NiAs-type SnIr (space group P6$_{3}$/mmc) by r2SCAN+rVV10 -> computed E$_{gap}$ 0.0 eV
LaOS (space group Cmce), temperature: 300 by hybrid DFT (HSE06) -> highest principal lattice thermal conductivity at 300 K from the Peierls–Boltzmann equation with the HSE06 hybrid functional 6.85 W/(m·K), orientation-averaged phonon thermal conductivity at 300 K excluding phonon-isotope scattering (BTE with the HSE06 hybrid functional) 5.80 W/(m·K), 4-phonon scattering normalised by total scattering for heat-transporting modes at 300 K (phonon Boltzmann equation, HSE06 hybrid DFT) 4.9 %, thermal-conductivity-weighted median phonon mean free path at 300 K from HSE06 BTE calculations 27.7 nm, HSE06 lattice thermal conductivity in the a direction at 300 K from the phonon BTE 3.73 W/(m·K), lattice thermal conductivity κ$_{b}$ at 300 K from HSE06 BTE calculations 6.85 W/(m·K)
ZrHfO$_{4}$ (space group Cmmm), temperature: 300, grain: 20 by DFT (r2SCAN) -> c-axis κ$_{lat}$ at 300 K from first-principles Boltzmann transport (r²SCAN) 27.52 W/(m·K)
SiNF$_{7}$ (space group R3m) by HSE06+D3 -> computed direct band gap 8.44 eV, mass per unit volume 1.76 g/cm^3, formation energy with respect to competing phases 17 meV atom⁻¹
MoW$_{6}$ (space group R-3m) by Meep, on r2SCAN+D4 -> extinction ratio of the wire-grid polariser at a wavelength of 365 nm 41.9 dB, wire grid polarizer transmission (365 nm) 63 %
AlLaBaGeO$_{6}$ (space group F-43m), temperature: 300, mass of: La, mass: 50.0 by Boltzmann equation in r2SCAN, with La's mass set to 50 -> r2SCAN Boltzmann-transport lattice thermal conductivity κ$_{lat}$ at 300 K, averaged over x, y and z, with the mass of one element artificially changed 4.15 W/(m·K), phonon thermal conductivity κ$_{ph}$ in the highest-κ direction at 300 K, from the Boltzmann equation with r2SCAN and a modified mass for one element 4.15 W/(m·K), minimum over directions of the lattice thermal conductivity κ$_{l}$ at 300 K from r2SCAN Boltzmann transport with mass substitution on one element 4.15 W/(m·K), ratio of κ$_{ph}$ along the most conductive direction to that along the least conductive at 300 K with one element assigned a different mass (Boltzmann transport, r²SCAN meta-GGA) 1.00, κ$_{lat}$ (avg., isotopically pure, 300 K, r2SCAN-BTE, mass of one element modified) 4.16 W/(m·K), mean fractional linewidth ⟨Γ/ω⟩ at T = 300 K from the phonon BTE (r2SCAN, one element assigned a different mass) 3.70 %
Li2LaScCd2Sb4 (space group P-3m1), temperature: 300, bands: hse06, doping: 20 by Boltzmann transport in two models of scattering (r2SCAN's bands fitted to HSE06's, with spin-orbit coupling) -> dual-sign Seebeck coefficient at 300 K 0.0 μV/K
Rh$_{3}$HoO$_{6}$ (space group C2/m) by hybrid DFT (HSE06) (remark: 4f levels left out) -> computed direct band gap 3.39 eV
IrMo$_{6}$Ge(210) surface (space group Pm-3) by DFT (r2SCAN) -> workfunction 4.5 eV
Sr$_{3}$Ge$_{2}$N$_{2}$(30-2) surface (space group P2$_{1}$/m) by r2SCAN+rVV10 -> surface energy per unit area 0.9 J/m²
Ag3SF2 (space group Immm) by phonons alone in r2SCAN, at 300 K -> electron mean free path λ at 300 K (r2SCAN) 3.2 nm
Al$_{2}$Li$_{6}$Si(10-10) surface (space group P-3m1) by DFT (PBEsol) -> surface energy per unit area 0.9 J/m²
CaAl3C3 (space group P63/mmc) by DFT (r2SCAN) (remark: the magnetic order is undecided) -> net magnetic moment μ 0.1 μB per atom
kesterite SnZnAg$_{2}$Te$_{4}$ by r2SCAN+rVV10 -> net magnetic moment μ 0.0 μB per atom
V3B7 (space group C2/m) by DFT (r2SCAN) -> net magnetic moment μ 0.0 μB per atom
TaSi$_{2}$ (space group I4/mmm) by DFT (r2SCAN) -> net magnetic moment μ 0.0 μB per atom
Co$_{3}$CuO$_{6}$ (space group C2/m) by DFT (r2SCAN) -> net magnetic moment μ 0.2 μB per atom
chalcopyrite ZnGeN$_{2}$ by DFT (r2SCAN) -> computed E$_{gap}$ 2.0 eV; vs measured: ZnGeN2 (Pna21): band gap = 3.2 eV
BiSrLi(100) surface (space group Pnma) by r2SCAN+rVV10 -> surface energy per unit area 0.8 J/m²
MnB$_{4}$ (space group Immm) by DFT (r2SCAN) -> V/N 7 Å3/atom; vs measured: MnB4 (C2/m): volume = 7.33 Å³/atom (diffraction)
V2O5 (space group Pnma), temperature: 300 by Boltzmann equation in PET-MAD, on a structure that the potential relaxed and DFT didn't -> direction-averaged lattice thermal conductivity at 300 K from the phonon BTE with a machine-learning interatomic potential 3.88 W/(m·K), lattice contribution to the thermal conductivity at 300 K, maximum over all directions (Boltzmann transport, machine-learnt potential) 8.05 W/(m·K), smallest eigenvalue of κ$_{lat}$ (ML potential, phonon BTE, T = 300 K) 1.06 W/(m·K), lattice thermal conductivity anisotropy ratio κ$_{max}$/κ$_{min}$ at 300 K (BTE, machine-learned potential) 7.59, Tr(κ$_{L}$)/3 of the isotope-pure crystal at 300 K from the phonon Boltzmann equation with an ML interatomic potential 3.88 W/(m·K), MLIP-BTE average phonon linewidth normalized by frequency at 300 K 2.50 %; vs measured: V2O5 (Pmmn): thermal conductivity = 4.4 W/(m K) (298 K)
Hf2Zr2CuAu (space group P4/mmm) by DFT (r2SCAN) -> mass per unit volume 11.15 g/cm^3, formation energy with respect to competing phases 18 meV atom⁻¹, cohesion energy 5.53 eV atom⁻¹, density of states at the Fermi level 0.52 per eV per atom
Hf$_{3}$ON$_{3}$ (space group Pm-3m) by DFT (r2SCAN) -> bulk modulus 249 GPa
Mg3B2 (space group R-3m), spin-orbit: if heavy by r2SCAN with the coupling to phonons -> Sommerfeld coefficient γ (r2SCAN, SOC-corrected where applicable) 2.88 mJ/(mol K²)
GeV$_{2}$O$_{4}$(211) surface (space group Fd-3m) by r2SCAN+U -> surface energy per unit area 1.1 J/m²
NiGe (space group Cmcm) by r2SCAN, from the Fermi surface -> mean plasma frequency 6.02 eV
LiLa2SbS5 (space group Pnma) by DFT (r2SCAN) -> shear modulus of elasticity 26 GPa, Young's modulus E 68 GPa
In$_{3}$PtRh$_{2}$Zr$_{2}$Sc (space group Amm2) by DFT (LDA) -> V/N 18 Å3/atom
HfP$_{2}$O$_{7}$ (space group P-1) by PBE0 -> computed E$_{gap}$ 8.1 eV
Cs$_{2}$Te$_{2}$S (space group Cc) by r2SCAN+rVV10 -> ΔE$_{f}$ -1.0 eV atom⁻¹
K4In3AlP4 (space group Pm) by DFT (r2SCAN) -> ΔE$_{f}$ -0.5 eV atom⁻¹
BaSbO$_{3}$ (space group Fm-3m), gap: G0W0 by the Bethe-Salpeter equation (on r2SCAN's bands) -> S$_{1}$ exciton binding energy (BSE) 0.209 eV, energy of the first bright exciton relative to the lowest singlet 0.000 meV, splitting between the lowest singlet and the first non-dark singlet 0.000 meV, total oscillator strength f$_{tot}$ of the first bright exciton 4.93 per nm³, first bright exciton's oscillator strength in its most strongly absorbed polarisation 4.9 per nm³